Simulation summary

## Ti₃MoSi₈ (Imm2)
DFT (PBE) results
lattice parameter a: 3.526 angstrom
unit cell dimension b: 7.159 angstrom
cell length c: 13.57 angstrom

## ordered AlP₀.₅As₀.₅ (P3m1), +1.2% biaxial strain in the (0001) plane
DFT (PBE) results
lattice parameter a: 4.011 angstrom
cell length c: 6.478 angstrom

## Ba2HfPbO6 (P4/mmm)
DFT (PBEsol) results
lattice parameter a: 5.955 angstrom
cell length c: 4.224 angstrom
volumetric mass density: 8.383 g cm⁻³
average nearest-neighbour interatomic distance: 2.255 angstrom
mean interatomic distance between barium and its 12 nearest neighbouring atoms: 2.981 angstrom

## Ga2AlAs3 (Cm), S substituting for As (site 5 of 6), 16.7% S
DFT (PBEsol) results
lattice parameter a: 20.48 angstrom
unit cell dimension b: 4.130 angstrom
cell length c: 6.914 angstrom
average distance from the dopant site to its 4 nearest neighbors: 2.434 angstrom
relative change in volume per atom: -0.086 %

## TaWSSe₃ (P3m1)
rev-vdW-DF2 results
lattice parameter a: 3.344 angstrom
cell length c: 12.79 angstrom

## β-germanium nitride (P6₃/m)
DFT (PBEsol) results
lattice parameter a: 8.051 angstrom
cell length c: 3.082 angstrom
measured: a = 8.032 Å (powder diffraction)

## MgZn2O3 (P3m1)
DFT (PBEsol) results
lattice parameter a: 3.254 angstrom
cell length c: 15.52 angstrom

## PtCuAl4 (P4/mmm)
DFT (PBEsol) results
lattice parameter a: 4.115 angstrom
cell length c: 5.825 angstrom
volumetric mass density: 6.173 g cm⁻³
average nearest-neighbour interatomic distance: 2.508 angstrom
minimum distance between any two atoms: 2.501 angstrom

## ordered Zr₀.₂₅Ti₀.₇₅Si (Pm), point defect Na_{Zr}, ε_biaxial = -2.4%, strain plane (100) in the ordered-cell basis, doping level 1/4
DFT (PBE) results
lattice parameter a: 5.186 angstrom
unit cell dimension b: 3.599 angstrom
cell length c: 6.514 angstrom
average distance from the dopant site to its 7 nearest neighbors: 2.702 angstrom
relative change in volume per atom: 0.345 %

## In₄N₂PSb (P1)
DFT (r2SCAN) results
lattice parameter a: 3.817 angstrom
unit cell dimension b: 6.940 angstrom
cell length c: 7.046 angstrom

## Sn₇Si₅ (P3m1), point defect Al_{Sn} (site 6 of 7), 4.76% Al substitution
DFT (PBEsol) results
lattice parameter a: 4.218 angstrom
cell length c: 21.52 angstrom
average distance from the dopant site to its 4 nearest neighbors: 2.603 angstrom
relative change in volume per atom: -1.161 %

## CoNiAl₂ (P4/mmm)
DFT (PBE) results
lattice parameter a: 2.898 angstrom
cell length c: 5.690 angstrom
volumetric mass density: 5.961 g cm⁻³
average nearest-neighbour interatomic distance: 2.488 angstrom
minimum distance between any two atoms: 2.481 angstrom

## fcc cobalt
DFT (PBEsol) results
lattice parameter a: 3.462 angstrom
volumetric mass density: 9.431 g cm⁻³
average nearest-neighbour interatomic distance: 2.448 angstrom
minimum distance between any two atoms: 2.448 angstrom
measured: a = 3.54 Å (fcc, 300 K), density 8.7 g/cm³ (β, fcc (A1), 291 K)

## defect chalcopyrite zinc indium selenide
DFT (PBEsol) results
lattice parameter a: 5.668 angstrom
cell length c: 11.48 angstrom
measured: a = 5.69, c = 11.4 Å (defect chalcopyrite, 298 K)

## ordered CdS₀.₅Se₀.₅ (R-3m)
DFT (PBE) results
lattice parameter a: 3.973 angstrom
cell length c: 19.50 angstrom

## ZnGeCl6 (C2)
r2SCAN+D3(BJ) results
lattice parameter a: 6.054 angstrom
unit cell dimension b: 10.46 angstrom
cell length c: 6.116 angstrom
volumetric mass density: 3.176 g cm⁻³
average nearest-neighbour interatomic distance: 2.322 angstrom
conventional unit cell angle β: 108.8 degrees

## ordered MgSn₀.₅Si₀.₅N₂ (I-4), point defect Ge_{Si}, 1/4 substitution
DFT-LDA results
lattice parameter a: 4.683 angstrom
cell length c: 8.818 angstrom
average distance from the dopant site to its 4 nearest neighbors: 1.856 angstrom
relative change in volume per atom: 1.251 %

## CuAu-ordered Ga2PAs (P-4m2), Si substituting for P, under +1% of biaxial strain in the (001) plane, 25% Si
DFT (PBE) results
lattice parameter a: 4.017 angstrom
cell length c: 5.608 angstrom
average distance from the dopant site to its 4 nearest neighbors: 2.409 angstrom
relative change in volume per atom: 0.562 %

## ordered MoSe₀.₅Te₁.₅ (P3m1)
rVV10 results
lattice parameter a: 3.536 angstrom
cell length c: 27.91 angstrom

## Y₃In₂Al₂GaN₈ (Cm), point defect Ti_{Y} (site 3 of 3), 1/6 substitution
DFT (PBEsol) results
lattice parameter a: 20.89 angstrom
unit cell dimension b: 3.180 angstrom
cell length c: 5.585 angstrom
average distance from the dopant site to its 6 nearest neighbors: 2.167 angstrom
relative change in volume per atom: -3.136 %

## Pb₂SnS₂Se (Cm)
DFT (PBE) results
lattice parameter a: 7.415 angstrom
unit cell dimension b: 4.260 angstrom
cell length c: 10.45 angstrom
volumetric mass density: 6.806 g cm⁻³
average nearest-neighbour interatomic distance: 2.878 angstrom
conventional unit cell angle β: 90.26 degrees

## zirconium germanate (ZrGeO₄) (I-4m2)
DFT-LDA results
lattice parameter a: 3.788 angstrom
cell length c: 10.20 angstrom

## KInTe2 (I4/mcm), Zn substituting for In, 1 in 8
DFT (PBEsol) results
lattice parameter a: 8.481 angstrom
cell length c: 7.286 angstrom
average distance from the dopant site to its 4 nearest neighbors: 2.692 angstrom
relative change in volume per atom: -1.484 %

## tetragonal tungsten trioxide (P4/nmm)
DFT (PBE) results
lattice parameter a: 5.343 angstrom
cell length c: 4.015 angstrom
measured: a = 5.25, c = 3.915 Å (α (tetragonal), phase stable 720 to 900 C)